Simulation summary

Within r²SCAN-L, Ag2AlBSe4 (I-4) is found to have an electron effective mass of 0.16 m₀.
Within PBEsol, Ba2PbWO6 (C2/m) is found to have a ΘD (elastic) of 256.3 K.
ordered Ga0.5Al0.5P0.5As0.5 (Cm) was studied in GFN1-xTB (tight binding), where its V/N equals 22.2 Å³/atom.
monoclinic ZnWO4 (under biaxial strain of -1% in the (010) plane) was studied in r2SCAN, where its electron effective mass equals 1.30 m₀.
Within PBEsol, In5Ga3As8 (Pmm2) (Pmm2 order with 54% unlike pairs) is found to have a formation energy per atom of -0.22 eV per atom.
NbMnNiAl (F-43m) was studied in OFR2, where its V/N equals 13.0 Å³/atom.
Within PBEsol, MgAg2Mn2O6 (R-3) is found to have a V/N of 11.2 Å³/atom.
Li3Ga (Fm-3m) was studied in PET-OMat-S (machine-learned potential), where its formation energy per atom equals -0.22 eV per atom.
When unstrained Sr2TiO4 (I4/mmm) is measured, the electronic permittivity is 4.5 (powder, infrared reflectivity fit). Within PBEsol, Ruddlesden-Popper Sr2TiO4 (I4/mmm) (+1.5% uniaxial strain along [110]) is found to have a lowest optical-branch frequency at the BZ center (negative for an imaginary mode) of 99.09 cm^-1, a ⟨ε∞⟩ of 5.045 and a zero-frequency electronic refractive index (directional average) of 2.246.
Cd3SiO (Imma) was studied in MACE-MPA-0 (machine-learned potential), where its V/N equals 18.8 Å³/atom.
Within MS1, CaHgGe (P63/mmc) (remark: doubtful: it includes the strain energy of another functional's geometry) is found to have a formation energy per atom of -0.55 eV per atom.
Within PET-OMat-S (machine-learned potential), YCuZnGe2 (I4mm) is found to have a formation energy per atom of -0.36 eV per atom.